DFT (PBE) gives the point defect K$_\text{i}^{×}$ in KNaTe [No. 62] (24-atom host supercell) a maximum host-atom displacement of 0.789 Å.
DFT (PBEsol) predicts that Al$_{3}$GaInSb$_{5}$ [No. 6] (remark: doubtful: the k-mesh, or the interpolation on it, may be too coarse) has a cell length a of 7.612 Å, a cell parameter along the b axis of 4.419 Å, a unit-cell edge length c of 18.12 Å and a lattice angle β of the conventional cell of 97.89 °.
DFT (PBE) gives a (010) slab of titanium monosilicide (TiSi) [No. 65] (12.7 Å thin film) a γ$_{surf}$ of 1.12 J/m2.
DFT (PBEsol) gives a (100) slab of silver(I) sulfide (Ag$_{2}$S) [No. 63] (7.0 Å thin film) a calculated minimum direct band gap of 1.262 eV. Experimentally, bulk Ag2S (α, acanthite, P21/c) has a band gap of 0.9 eV (300 K, direct).
DFT (r2SCAN) gives La substituting for Ba in rock-salt BaS [Fm-3m] (25% La) (remark: doubtful) a total spin magnetic moment of the cell of 0.249 μ_B and a largest single-site spin moment (m$_{max}$) of 0.079 μ_B.
rVV10 predicts that an atomically thin sheet of ClF$_{4}$Ge$_{4}$N [No. 8] (2-layer slab) (remark: doubtful) has a CBM depth below vacuum of 2.48 eV.
MACE-MPA-0+D3(BJ) (machine-learned potential) gives the point defect Cl$_\text{S}$ in Janus SSeSn [No. 156] (1/9 substitution) a substitutional energy of -0.70 eV.
DFT-LDA predicts that the point defect Al$_\text{V}$ in MoS$_{4}$V [No. 187] (1/4 substitution) has an electronic DOS in a window of about ±0.4 eV centered on the Fermi energy of 0.429 states/eV per atom, a total spin magnetic moment of the cell of 0.000 μ_B and a largest single-site spin moment (m$_{max}$) of 0.000 μ_B.
DFT (PBEsol) gives InN$_{4}$Sc$_{2}$Y [No. 119] a V/N of 12.4 A^3/atom.
revPBE+D3(BJ) predicts that Sn substituting for Ga in zinc-blende GaAs [F-43m] (1 in 16) has a calculated HOMO-LUMO energy gap ΔE$_{HL}$ of 0.000 eV.
SevenNet-0+D3(BJ) (machine-learned potential) predicts that ZB indium monophosphide has a V/N of 25.5 A^3/atom. Experiment gives it a volume of 25.03 Å³/atom (diffraction).
DFT (PBEsol) gives the point defect Si$_\text{C}^{×}$ (site 1 of 3) in carborundum (SiC) [No. 5] (30-atom host supercell) an electronic DOS in a window of about ±0.4 eV centered on the Fermi energy of 0.195 states/eV per atom.
DFT (PBEsol) predicts that C$_{2}$Hf$_{6}$N$_{6}$TiZr [No. 6] has an electronic DOS in a window of about ±0.4 eV centered on the Fermi energy of 0.300 states/eV per atom.
PET-OMat-S+D3(BJ) (machine-learned potential) predicts that an atomically thin sheet of Ga$_{3}$H$_{2}$P$_{3}$ [No. 160] (2-layer slab) has a cleavage energy of 0.35 J/m2.
r2SCAN+rVV10 predicts that the point defect Si$_\text{Bi}$ (site 3 of 4) in Bi$_{4}$Se$_{3}$Te$_{3}$ [No. 8] (1/12 substitution) (remark: doubtful: the moment doesn't fit the electron count, so bands are partly filled on this k-mesh) has a total spin magnetic moment of the cell of 0.778 μ_B and a largest single-site spin moment (m$_{max}$) of 0.134 μ_B.
PET-OMat-S (machine-learned potential) gives the (10-10) surface of CoTe [P63/mmc] (6.7 Å film) a γ$_{surf}$ of 0.48 J/m2.